CrNi<sub>4</sub> (space group #87) | r2SCAN meta-GGA | unit-cell parameter a: 5.520 angstrom | lattice parameter c: 3.440 angstrom | volumetric mass density: 9.086 g/cm^3 | avg. NN distance r<sub>NN</sub>: 2.438 angstrom | minimum interatomic distance: 2.437 angstrom
antifluorite Mg<sub>2</sub>Si, point defect Ge<sub>Mg</sub>, 1 in every 16 substituted | DFT (PBEsol) | unit-cell parameter a: 6.311 angstrom | average of the 4 shortest interatomic distances from the doping site: 2.690 angstrom | relative change in volume per atom: -0.519 %
Pd<sub>5</sub>HgSe (space group #123), point defect I<sub>Se</sub>, 1 in every 4 substituted | r2SCAN meta-GGA | unit-cell parameter a: 4.063 angstrom | lattice parameter c: 7.188 angstrom | average of the 8 shortest interatomic distances from the doping site: 2.649 angstrom | relative change in volume per atom: 2.255 %
Y<sub>6</sub>C<sub>2</sub>NTe<sub>3</sub>, film, in (010) orientation,, ~11 Å slab cut parallel to the {11-20} planes of the hexagonal parent structure | DFT (PBEsol) | unit-cell parameter a: 6.522 angstrom | cell length b: 7.214 angstrom | avg. NN distance r<sub>NN</sub>: 2.523 angstrom | thickness between the outermost atoms: 10.33 angstrom
Mg<sub>2</sub>CdHgSe<sub>4</sub> (space group #121), point defect Au<sub>Hg</sub>, 1 in every 4 substituted | r2SCAN meta-GGA | unit-cell parameter a: 6.021 angstrom | lattice parameter c: 12.12 angstrom | average of the 4 shortest interatomic distances from the doping site: 2.605 angstrom | relative change in volume per atom: -0.775 %
K<sub>2</sub>TiBr<sub>4</sub>I<sub>2</sub> (space group #12), point defect Nb<sub>Ti</sub>, 1 in every 4 substituted | r2SCAN meta-GGA | unit-cell parameter a: 13.34 angstrom | cell length b: 7.483 angstrom | lattice parameter c: 7.624 angstrom | average of the 6 shortest interatomic distances from the doping site: 2.661 angstrom | relative change in volume per atom: 0.710 %
Fe<sub>6</sub>CoGe (space group #166) | r2SCAN meta-GGA | unit-cell parameter a: 4.055 angstrom | lattice parameter c: 19.95 angstrom
c-Zr<sub>3</sub>N<sub>4</sub> (space group #220) | HSE06 hybrid DFT | unit-cell parameter a: 6.738 angstrom | volumetric mass density: 7.160 g/cm^3 | avg. NN distance r<sub>NN</sub>: 2.213 angstrom | average distance between Zr and its 8 nearest neighbours: 2.337 angstrom [observed: a = 6.74 Å (powder), density 7.15 g/cm³ (cubic (c-Zr3N4))]
Ba<sub>2</sub>AgZn<sub>3</sub>In<sub>4</sub> (space group #21), point defect Cd<sub>In</sub> (site 2 of 3), 1 in every 12 substituted | DFT (PBEsol) | unit-cell parameter a: 6.647 angstrom | cell length b: 6.669 angstrom | lattice parameter c: 11.24 angstrom | average of the 4 shortest interatomic distances from the doping site: 2.789 angstrom | relative change in volume per atom: -0.315 %
RbNaMg<sub>2</sub>P<sub>2</sub> (space group #99), point defect Cs<sub>Rb</sub>, 1 in every 8 substituted | r2SCAN meta-GGA | unit-cell parameter a: 4.373 angstrom | lattice parameter c: 8.003 angstrom | average of the 13 shortest interatomic distances from the doping site: 3.772 angstrom | relative change in volume per atom: 1.242 %
chalcopyrite AgAlSe<sub>2</sub> (space group #122) | HSE06 hybrid DFT | unit-cell parameter a: 6.011 angstrom | lattice parameter c: 10.98 angstrom [observed: a = 5.968, c = 10.77 Å (chalcopyrite, 298 K)]
Cu<sub>3</sub>Nb<sub>2</sub>O<sub>8</sub> (space group #2), point defect In<sub>Cu</sub> (site 1 of 2), 1 in every 6 substituted | r2SCAN meta-GGA (remark: not the ground state) | unit-cell parameter a: 5.228 angstrom | cell length b: 5.590 angstrom | lattice parameter c: 6.015 angstrom | average of the 4 shortest interatomic distances from the doping site: 2.088 angstrom | relative change in volume per atom: 0.565 %